Computed values

In$_{5}$PAs$_{3}$Sb (100) surface (space group #44), 8.7 Å thick film
functional: r²SCAN
ionisation energy: 4.92 eV

Zr-Pd-Cu compound ZrPd$_{2}$Cu (space group #59), (100) surface plane, 4.6 Å thick film
functional: HSE
E$_{vac}$ − E$_{F}$: 4.50 eV

TaCo6Al5 (space group Cmmm), (010) surface, 18.3 Å film
functional: MACE-MPA-0 (machine-learned potential)
surface energy γ: 1.84 J m⁻²

PdF2 (space group Pa-3), Al substituting for Pd, 1 in 8
functional: GGA-PBEsol
ΔE$_{sub}$: -7.64 eV

potassium tantalum niobium oxide K$_{3}$TaNb$_{2}$O$_{9}$ (space group #6), sulfur atom occupying an oxygen lattice site (site 3 of 9), substitution level 1/18
functional: RS-DDH
calculated largest spacing between adjacent energy levels near the Fermi level: 2.760 eV
calculated HOMO-LUMO gap: 2.760 eV

orthorhombic gallium(III) selenide (space group #44), neutral missing selenium atom (3-fold site), supercell of 45 atoms
functional: DD-PBE0
calculated largest spacing between adjacent energy levels near the Fermi level: 0.892 eV
calculated HOMO-LUMO gap: 0.892 eV
experiment: undoped Ga2Se3 (phase not stated): band gap 2.0 eV

beta-tungsten monoboride, phosphorus atom occupying a boron lattice site, 25% P doping
functional: r²SCAN
electronic DOS in a window of about ±0.4 eV centered on the Fermi energy: 0.400 states/eV per atom

ordered Hg$_{0.2}$Zn$_{0.8}$Te (11$\bar{2}$0) surface (space group #160), 8.7 Å thick film
functional: GGA-PBEsol
surface energy γ: 0.27 J m⁻²

fergusonite yttrium niobate (space group #15), sulfur atom occupying an oxygen lattice site (3-fold site), substitution level 1/16
functional: HSE
calculated largest spacing between adjacent energy levels near the Fermi level: 3.837 eV
calculated HOMO-LUMO gap: 3.837 eV
experiment: undoped YNbO4 (C2/c): band gap 4.1 eV (powder, absorption edge and luminescence excitation)

SmOBr (space group P4/nmm)
functional: PBEsol+SOC
electronic DOS in a window of about ±0.2 eV centered on the Fermi energy: 2.266 states/eV per atom
maximum site-projected spin moment: 4.986 Bohr magnetons
largest magnitude of the atomic orbital moment μ$_{L}$: 2.258 Bohr magnetons

Ag$_{4}$Hg$_{2}$Sn$_{2}$S$_{5}$ClSe$_{2}$ (space group #1), pair arrangement: intermediate
functional: vdW-DF2
remark: doubtful: it includes the strain energy of another functional's geometry
pair binding energy (negative = bound): -0.222 eV

Ru-Co compound Ru$_{4}$Co$_{5}$ (space group #139)
functional: GGA-PBEsol
total magnetic moment per atom: 0.08 Bohr magnetons per atom

In$_{2}$Ga$_{2}$N$_{3}$As (11$\bar{2}$0) surface (space group #160), 3.5 Å thick film
functional: HSE
remark: doubtful: this k-mesh is coarse for a metal
conduction band minimum below the vacuum level: 3.44 eV

Pd5Pt3Te12 (space group Pm)
functional: r²SCAN
electronic DOS in a window of about ±0.4 eV centered on the Fermi energy: 0.370 states/eV per atom

RbMgCrBr6 (space group P312), (11-20) surface, 6.6 Å film
functional: HSE
conduction band minimum below the vacuum level: 5.28 eV

CaMgP2Se6, neutral Mg-on-P antisite in a sheet, 30-atom cell, from the pure elements
functional: MACE-MPA-0 (machine-learned potential)
formation enthalpy: 0.86 eV

Bi$_{3}$Sb$_{5}$P$_{6}$Se$_{2}$ (space group #8)
functional: OFR2
calculated VBM–CBM gap: 0.00 eV

cobalt aluminide (11$\bar{2}$0) surface (space group #156), 4.0 Å thick film
functional: r²SCAN
total magnetic moment per atom: 0.89 Bohr magnetons per atom

Pt-Co-Ni compound Pt$_{12}$CoNi$_{2}$ (space group #87)
functional: SevenNet-l3i5 (machine-learned potential)
enthalpy of formation: -0.05 eV per atom

Sc-Ni compound ScNi, slab model of the (110) surface, roughly 9 angstroms thick
functional: vdW-DF-C09
calculated VBM–CBM gap: 0.00 eV

scandium oxide Sc$_{5}$O$_{2}$ (space group #2), vanadium atom occupying a scandium lattice site (site 3 of 3), substitution level 1/20
functional: r²SCAN
lattice parameter along the a axis: 5.475 angstrom
lattice parameter b: 6.103 angstrom
lattice constant c: 7.574 angstrom
mean distance between the dopant and its 3 nearest neighbours: 2.195 angstrom
lattice volume change on a per-atom basis: -2.032 %

ordered Sn$_{0.25}$Si$_{0.25}$Ge$_{0.5}$ (space group #115), lead atom occupying a silicon lattice site (site 2 of 2), substitution level 1/6
functional: PET-OMAD-S (machine-learned potential)
ΔE$_{sub}$: 0.53 eV

Sr-Ca-Mg compound SrCa$_{2}$Mg$_{9}$ (space group #166), neutral strontium-on-magnesium antisite (site 2 of 3), 48-atom supercell, referenced to the pure elements
functional: r²SCAN
formation enthalpy: 0.79 eV

Ta-Mo compound Ta$_{4}$Mo$_{5}$ (space group #139), (110) surface plane, 20.3 Å thick film
functional: MS0
remark: doubtful: it includes the strain energy of another functional's geometry
surface energy γ: 2.84 J m⁻²